First-principles data

- wurtzite-derived CdGeN2: r2SCAN meta-GGA calculated band gap 1.41 eV
- Hf5CN4 (space group I4/mmm, tetragonal): r²SCAN+SOC density of states within about 0.2 eV of the Fermi level 0.265 states/eV per atom
- TaRuNi4 (space group F-43m, cubic), Co incorporated on the Ru sublattice, 1 in 4: OFR2 (remark: doubtful: it includes the strain energy of another functional's geometry) substitution energy 0.12 eV
- In4Al4P7As (space group Pm, monoclinic): DD-r²SCANH+SOC calculated widest gap near the Fermi level 2.087 eV, calculated gap between filled and empty levels 2.087 eV
- Ti2FeIr2CuAl2 (space group P-4m2, tetragonal), neutral Ti vacancy, 32-atom cell: DFT (PBEsol) density of states within about 0.4 eV of the Fermi level 0.448 states/eV per atom
- Rh8Pt, (110) thin film, about 11 Å thick ({100} on the underlying cubic axes), with Co for the outermost Rh: r2SCAN meta-GGA density of states within about 0.2 eV of the Fermi level 0.971 states/eV per atom, spin polarisation near the Fermi level -24.74 %, largest spin moment on one atom 2.255 μB
- Sr2CaCu2 (space group P4/mbm, tetragonal), neutral Ca vacancy, 30-atom cell, from the pure elements: r²SCAN+SOC (remark: doubtful: it includes the strain energy of another functional's geometry) defect formation energy 0.72 eV
- CoGe (space group Pnma), (100) surface, 13.4 Å film: HSE06 hybrid DFT calculated band gap 0.00 eV; vs experiment: bulk CoGe (P213): band gap = 0 eV (metallic, no gap)
- LiBaBiICl5 (space group P1, triclinic): DD-r²SCANH calculated band gap 5.33 eV
- FePt4Pd, (101) thin film, about 11 Å thick, with Co for the outermost Pt: r2SCAN meta-GGA net moment 1.13 μB/atom
- ScTiNi2 (space group P4/mmm, tetragonal), Pt incorporated on the Ni sublattice, 25% Pt: DFT (PBEsol) density of states within about 0.4 eV of the Fermi level 0.951 states/eV per atom
- Ti6Co5 (space group Cmmm, orthorhombic), neutral H in an interstitial position, 33-atom cell, Ti-rich: SevenNet-0 (machine-learned potential) defect formation energy -0.28 eV
- FeNi5(110) (space group Pmmm, orthorhombic), 6.0 Å film: DFT (PBEsol) density of states within about 0.2 eV of the Fermi level 1.423 states/eV per atom, spin polarisation near the Fermi level -72.00 %, largest spin moment on one atom 2.851 μB
- SrMg4AgZn2 (space group R-3m), Cd substituting for Ag, 1 in 4: DFT-LDA (remark: doubtful: it includes the strain energy of another functional's geometry) substitution energy 0.31 eV
- ordered CaGa0.5Al0.5 (space group Cmcm, orthorhombic), neutral Ga-on-Al antisite, 32-atom cell, from the pure elements: DFT (PBEsol) defect formation energy -0.24 eV
- Mg2AuIn (space group P4/mmm), Pb substituting for In, 1 in 8: N12 density of states within about 0.4 eV of the Fermi level 0.354 states/eV per atom